Calculated properties

## ZrHfN2 (P4/mmm)
DFT (PBE) results
N(E) within ~0.2 eV of EF: 0.307 states/eV per atom
mean Fermi velocity ⟨vF⟩: 10.13 10⁵ m/s

## In4P3As (Cm)
PET-OMAD-S (machine-learned potential) results
softest optical mode frequency at q = 0 (negative if unstable): 49.18 1/cm

## LiInO2 (P3m1), with the lattice vectors of LiGaO2
WC results
calculated energy band gap: 0.39 eV
experiment: unstrained LiInO2 (tetragonal, I41/amd): band gap = 4.0 eV (powder, UV-vis diffuse reflectance)

## Zr2Zn (I4/mmm)
DFT (PBEsol) results
formation enthalpy: -0.18 eV atom⁻¹

## VW2NbS8 (Pmm2), uniaxially strained by +2% along [100]
DFT (LDA) results
magnetic moment per atom: 0.00 Bohr magnetons per atom

## BaCaRuO4 (I4mm)
DFT (PBE) results
remark: doubtful: it includes the strain energy of another functional's geometry
formation enthalpy: -1.99 eV atom⁻¹

## orthorhombic AgInS2
SevenNet-l3i5 (machine-learned potential) results
volume: 25.4 Å^3/atom
experiment: volume = 24.22 Å³/atom (diffraction)

## Mg2Cr3O8 (P63mc)
PBE+U results
magnetic moment per atom: 0.46 Bohr magnetons per atom

## In2SbAs (P-4m2), P-4m2 atomic arrangement with 22% mixed pairs
DFT (PBE) results
formation enthalpy: -0.17 eV atom⁻¹

## EuPtSn (Pnma)
PBE+U results
unit-cell parameter a: 7.640 Å
unit cell dimension b: 4.734 Å
c lattice constant: 8.094 Å

## Y2ScAlO6 (P-6m2), -0.5% (0001) biaxial strain
MACE-MPA-0 (machine-learned potential) results
volume: 12.9 Å^3/atom

## Pb3HgSTe3 (P3m1)
PET-OMat-S (machine-learned potential) results
bulk modulus K: 21 GPa

## ZrTiO4 (I-4m2), uniaxially strained by +1% along [110], zero transverse strain
SevenNet-l3i5 (machine-learned potential) results
softest optical mode frequency at q = 0 (negative if unstable): -183.6 1/cm

## InGaAlP3 (P3m1), on the lattice of InGaAlAs3
DFT (PBEsol) results
Hill-averaged shear modulus GH: 38.44 GPa
Young's modulus E in the Hill approximation: 89.82 GPa
elastic modulus C11: 99.81 GPa
elastic modulus C12: 19.71 GPa
elastic modulus C13: 13.84 GPa

## Sc2YAlO6 (P-6m2)
DFT (r2SCAN) results
volume: 12.3 Å^3/atom

## HfZrS4 (P2/m), +2.25% shear, axes [010] and [100]
GW (G0W0 from PBE) results
calculated energy band gap: 1.53 eV